Calculated properties

crystal, symmetry, system, functional, remark, result, expt.
Mg5AlIn, No. 12, -, LDA, -, theoretical band gap 0.0 eV, -
Mg3FCl5, No. 156, "neutral V_F defect, 36-atom cell, from the pure elements", SevenNet-0+D3(BJ) (machine-learned potential), -, defect formation energy 4.9 eV, -
HfGeSi4N8, No. 6, "neutral V_Si defect (site 2 of 4), 42-atom cell", PBE0, -, theoretical largest energy gap near the Fermi level 1.831 eV; theoretical energy of the lowest unoccupied state relative to the highest occupied state 1.614 eV; total spin moment ms of the cell 4 μB; largest local spin magnetic moment μ_spin 0.908 μB, -
Hf2Zr2C3N, No. 166, "neutral V_Hf defect, 32-atom cell", GGA-PBEsol, -, density of electronic states g(E) within roughly 0.4 eV on either side of the Fermi level 0.209 states/eV per atom, -
GaBAl6N8, No. 8, -, GGA-PBE, -, Ga–neighbour distance averaged over the 4 closest atoms 1.950 Å; B–neighbour distance averaged over the 4 closest atoms 1.711 Å, -
polar orthorhombic ZrO2 (100) surface, -, 7.8 Å film, GGA-PBE, doubtful: it includes the strain energy of another functional's geometry, E_surf 1.1 J/m^2, ZrO2 (phase not stated): mean surface energy 0.6 J/m²
2H-CuInO2, P63/mmc, -, GGA-PBEsol, -, average volume per atom 14 Å³/atom, CuInO2 (R-3m): volume 13.60 Å³/atom (diffraction)
In8RuP6As3, No. 8, far pair, r2SCAN+rVV10, doubtful, pair interaction energy E_int (negative values indicate attraction) -0.138 eV, -